Simulation summary

SevenNet-0 (machine-learned potential) run on tetragonal MoRu₂Al (space group #123) finished: bulk modulus = 264 GPa
PBEsol run on β-CuI (space group #186) finished: bulk modulus = 49 GPa [experiment: CuI (F-43m): bulk modulus = 36.6 GPa (powder, high-pressure neutron diffraction)]
PBEsol run on scheelite-type BaMoO₄ (space group #88) finished: bulk modulus = 63 GPa [experiment: bulk modulus = 56 GPa (scheelite, high-pressure synchrotron powder X-ray diffraction)]
PET-OMAD-S (machine-learned potential) run on Al3P2N (space group P3m1) finished: bulk modulus = 99 GPa
PBE run on rock-salt NaI finished: bulk modulus = 16 GPa [experiment: bulk modulus = 15.1 GPa (piston volume)]
PBEsol run on cubic BN (space group #216) finished: bulk modulus = 385 GPa [experiment: bulk modulus = 377 GPa (c-BN)]
PBEsol run on rhombohedral TlYSe₂ (space group #166) finished: bulk modulus = 45 GPa
PBEsol run on cubic CsLi₃F₄ (space group #221) finished: bulk modulus = 38 GPa
PBEsol run on hexagonal WC (space group #187) finished: bulk modulus = 410 GPa [experiment: bulk modulus = 384 GPa (multi-anvil XRD equation of state)]
PBEsol run on tetragonal LuNi₂B₂C (space group #139) finished: bulk modulus = 207 GPa
LDA run on CsCl-type ScAg finished: bulk modulus = 103 GPa
PBEsol run on Na2O (space group Fm-3m) finished: bulk modulus = 49 GPa [experiment: bulk modulus = 55.6 GPa (synchrotron powder X-ray diffraction in a diamond anvil cell)]
PBEsol run on monoclinic Cd₄SeS₃ (space group #8) finished: bulk modulus = 59 GPa
PBEsol run on tetragonal Hf₄SiGe₃S₄ (space group #121) finished: bulk modulus = 142 GPa
PBEsol run on cubic Al₃BAs₄ (space group #215) finished: bulk modulus = 83 GPa
LDA run on In3PSb2 (space group Imm2) finished: bulk modulus = 54 GPa
PBEsol run on zinc-blende GaSb, under 3 GPa pressure finished: bulk modulus = 67 GPa [experiment: GaSb (F-43m) at ambient pressure: bulk modulus = 55 GPa (crystalline)]
r2SCAN run on tetragonal IrCu (space group #123) finished: bulk modulus = 252 GPa
PET-OMat-S (machine-learned potential) run on tetragonal HfZr₂TiN₄ (space group #123) finished: bulk modulus = 245 GPa
PBEsol run on rhombohedral SrHgO₂ (space group #166), biaxial ε∥ = +0.75%, (0001) plane finished: bulk modulus = 60 GPa
PET-OMAD-S (machine-learned potential) run on smithsonite (ZnCO₃) (space group #167) finished: bulk modulus = 127 GPa [experiment: bulk modulus = 124 GPa (compression equation of state)]
Stillinger-Weber (force field) run on zinc-blende CdS (space group #216) finished: bulk modulus = 61 GPa [experiment: CdS (P63mc): bulk modulus = 64.3 GPa]
PBEsol run on ZrS (space group P4/nmm) finished: bulk modulus = 139 GPa
PET-OMat-S (machine-learned potential) run on cubic Hf₃ZrN₄ (space group #221) finished: bulk modulus = 252 GPa